Computed values

RbLiCu₂Te₂ (P3̄m1) / DFT-PBEsol / calculated lowest direct band-gap energy E_dir: 0.754 eV
La2YLuO6 (P3m1) / DFT-PBE / mass per unit volume: 7.115 g/cc / mean NN distance: 2.337 Å / unit cell dimension a: 3.794 Å / c-axis lattice parameter: 11.94 Å / ⟨dNN⟩ (Lu site, 4-fold coordination): 2.232 Å
spinel Y₂CdSe₄ (Fd3̄m) / DFT-PBEsol / volume per atom: 28.0 Å3/atom
AuGaSe₂ (P3m1) / DFT-PBE (remark: doubtful: it includes the strain energy of another functional's geometry) / formation enthalpy: -0.22 eV/atom
Ca2ScNbO6 (P4/mmm), at 3 GPa / MACE-MPA-0 (machine-learned potential) / volume per atom: 13.0 Å3/atom
scandium tantalate (ScTaO₄) (Cmc2₁) / SevenNet-l3i5 (machine-learned potential) / wavenumber of the lowest-lying optical phonon at the Brillouin zone centre (negative if imaginary): 28.62 1/cm
Co₃Ge₂ (P6̄m2) / DFT (LDA) / electronic DOS in a window of about ±0.2 eV centered on the Fermi energy: 1.054 states/eV per atom / spin polarization near the Fermi level: -33.08 % / largest local magnetic moment (spin contribution): 0.607 μ_B
Mn3CuF8 (P-42m) / PET-OMat-S (machine-learned potential) / volume per atom: 12.0 Å3/atom
Mg3Zn2O5 (R-3m) / SevenNet-l3i5+D3(BJ) (machine-learned potential) / bulk modulus B0: 161 GPa
cubic CaTiO3 (Pm-3m) / DFT-PBEsol / volume per atom: 11.4 Å3/atom; vs experiment: CaTiO3 (Pnma): volume = 11.17 Å³/atom (diffraction)
bcc Fe (Im-3m) / DFT (LDA) / volume per atom: 10.5 Å3/atom; vs experiment: volume = 11.64 Å³/atom (10 K, diffraction)
hcp thallium / DFT-PBEsol / in-plane ρλ product: 12.24 10⁻¹⁶ Ω m² / ρ0 × λ (∥ c): 8.620 10⁻¹⁶ Ω m² / νH: 0.418 / longitudinal wave speed cL in a polycrystal: 1.938 km/s / shear sound speed (polycrystalline): 0.729 km/s / Debye temperature derived from elastic moduli: 80.47 K; vs experiment: Poisson's ratio = 0.46 (hcp), longitudinal speed of sound = 1630 m/s (293 K), transverse speed of sound = 480 m/s, Debye temperature = 96 K (hexagonal)
Li₂SnWTe₆ (R3) / PET-OMat-S (machine-learned potential) / bulk modulus B0: 14 GPa
LaY3O6 (R3), -1.2% biaxial strain in the (0001) plane / DFT-PBEsol / unit cell dimension a: 5.788 Å / c-axis lattice parameter: 15.23 Å / mass per unit volume: 5.657 g/cc / mean NN distance: 2.223 Å / distance from yttrium to the closest atom in its first coordination shell: 2.202 Å / longest Y–neighbour distance in the first coordination sphere: 2.327 Å
In8N5P3 (P3m1), -3% biaxial strain in the (0001) plane / PET-OMat-S+D3(BJ) (machine-learned potential) / volume per atom: 18.4 Å3/atom
NbPtSe₄ (P2/m) / DFT (r2SCAN) (remark: doubtful: it includes the strain energy of another functional's geometry) / formation enthalpy: -0.56 eV/atom
SrPbZr₂O₆ (I4̄2m), uniaxially strained by +1% along [100] / DFT-PBEsol / volume per atom: 13.9 Å3/atom
GaAlN₂ (P3m1), +2% biaxial (0001) strain at constant perpendicular cell length / PET-OMat-S (machine-learned potential) / elastic strain energy: 12.47 meV/atom / mean in-plane normal stress in the tension-positive convention: 8.521 GPa
LaScO3 (R-3c), at 4 GPa / DFT-PBEsol / average electron effective mass: 1.02 mₑ
LuAlHfO₅ (Amm2) / HSE06@PBE / calculated lowest direct band-gap energy E_dir: 5.646 eV
Ge₃Si₃N₈ (R3̄m), (0001) biaxial strain, ε = +0.5% / WC / calculated lowest direct band-gap energy E_dir: 1.426 eV
Li₈FeO₅F (P6₃) / DFT (r2SCAN) / largest local magnetic moment (spin contribution): 3.960 μ_B
manganese arsenide (MnAs) (Fm3̄m) / DFT-PBEsol / volume per atom: 16.2 Å3/atom; vs experiment: MnAs (Pnma): volume = 16.73 Å³/atom (diffraction)
ZrNbAg₂ (Amm2) / PET-OMat-S (machine-learned potential) / wavenumber of the lowest-lying optical phonon at the Brillouin zone centre (negative if imaginary): 55.42 1/cm